Computed values

We ran hybrid DFT (HSE06) on PdF2-type F2Mg and found that its calculated band gap is 9.32 eV. In experiments on F2Mg (P42/mnm), the band gap is 12.4 eV (reflectance). We ran r2SCAN+rVV10 on Tl2HfS3 in P21/m and found that its calculated band gap is 1.10 eV. We ran DD-r2SCANH with spin-orbit coupling on rhombohedral BaO3Ti and found that its calculated band gap is 4.31 eV. When BaO3Ti (P4mm) is measured, the band gap is 3.3 eV (n-type). When AlLuSi in Cmcm is calculated with DFT (r2SCAN), the calculated band gap is 0.00 eV.